Simulation summary

* LaNiBi (F-43m, No. 216): r2SCAN volume per atom 25 Å³/atom
* ZrFeRhGa (F-43m, No. 216), at p = 12 GPa: PBEsol volume per atom 14 Å³/atom
* Ga7P2As5 (R3m, No. 160): r2SCAN volume per atom 22 Å³/atom
* tetragonal CsAgCl2: PBEsol volume per atom 30 Å³/atom [lab value: CsAgCl2 (Cmcm): volume = 29.84 Å³/atom (diffraction)]
* ScRhCuSi2 (I-4m2): PET-OMat-S (machine-learned potential) volume per atom 15 Å³/atom
* ZnHfO3 (R-3, No. 148): OFR2 volume per atom 11 Å³/atom
* Mg3ZnO4 (P-6m2, No. 187): rigid-ion Morse (force field) volume per atom 11 Å³/atom
* ZrSnTe4 (I-4): PET-OMAD-S (machine-learned potential) volume per atom 36 Å³/atom
* Zr4CN3 (Pmmm): TM volume per atom 12 Å³/atom
* Rb2Ga2SiGe (P-6m2), +2% biaxial strain in the (0001) plane: LDA volume per atom 29 Å³/atom
* CoSi2 (P4/mmm, No. 123): r2SCAN volume per atom 12 Å³/atom [lab value: CoSi2 (Fm-3m): volume = 12.87 Å³/atom (diffraction)]
* LaCo2PbSi (I4mm, No. 107): PET-OMat-S (machine-learned potential) volume per atom 19 Å³/atom
* CaZn3Al (I4mm, No. 107): PBEsol volume per atom 19 Å³/atom
* Ti2WB6 (R-3m, No. 166): PET-OMat-S (machine-learned potential) volume per atom 9 Å³/atom
* Sn3SiGe4 (Amm2): GFN1-xTB (tight binding) volume per atom 26 Å³/atom
* MgZn2CdTeSSe2 (Pm, No. 6): r2SCAN volume per atom 26 Å³/atom
* MnAl (Pm-3m, No. 221), biaxially strained by -0.8% in the (110) plane: HSE06 volume per atom 15 Å³/atom
* Nb3HfCN3 (I4mm, No. 107): MACE-MPA-0 (machine-learned potential) volume per atom 11 Å³/atom
* CrFePt2Pd2Cu2 (C222, No. 21): HSE06 (remark: not the ground state) volume per atom 14 Å³/atom
* NbTa2W3 (P2/m): PBEsol volume per atom 16 Å³/atom
* GaAlNP (P3m1), -1.5% uniaxial strain along [11-20]: r2SCAN volume per atom 15 Å³/atom
* Be3Cd3SeTe5 (P3m1, No. 156): r2SCAN+D4+SOC volume per atom 27 Å³/atom
* CaZnP (C2/m), +2% uniaxial strain along [010]: PET-MAD-S 1.6+D3(BJ) (machine-learned potential) volume per atom 21 Å³/atom
* Ge5C (I-4m2): optB88-vdW volume per atom 20 Å³/atom